Calculated properties

SbSiTe3 [R-3, No. 148] was studied in r²SCAN, where its theoretical energy band gap equals 0.85 eV. When it is measured, the band gap is 0.6 eV (powder, optical absorption edge).
Sr$_{3}$Na$_{2}$P$_{4}$ [P2$_{1}$/c] was studied in r²SCAN+rVV10, where its r2SCAN Boltzmann-transport lattice thermal conductivity κ$_{l}$ along the best-conducting direction at 300 K equals 2.38 W/(m K).